Computed values

DFT (PBEsol) gives NaAu2 (Fd-3m) an atomic volume of 20 Å³/atom. Experiment gives it a volume of 20.16 Å³/atom (diffraction).

PET-MAD-S 1.6 (machine-learned potential) predicts that Hf4TiC2N3 (R3m) (+1.5% uniaxial strain along [0001]) has an atomic volume of 12 Å³/atom.

PET-OMat-S (machine-learned potential) gives InAuCs2Cl6 (Pmn2_1, no. 31) (at p = 4 GPa) an atomic volume of 27 Å³/atom.

PBE+U predicts that MnAgLiF4 (P4_122, no. 91) has an atomic volume of 14 Å³/atom.

vdW-DF gives Cs4RhCuC4 (P-3m1) a calculated bandgap of 1.0 eV.

PBEsol+U gives CaCoSi2O6 (C2/c) (-1% uniaxial strain along [010]) a magnetization M of 0.3 Bohr magnetons per atom.

DFT-LDA gives Fe2SeTe (P4mm) (-1.2% biaxial strain in the (001) plane) a magnetization M of 0.8 Bohr magnetons per atom.

PBE+D3(BJ) gives WMoS4 (P-6m2) (at 0.5 GPa) a static dielectric constant of 12.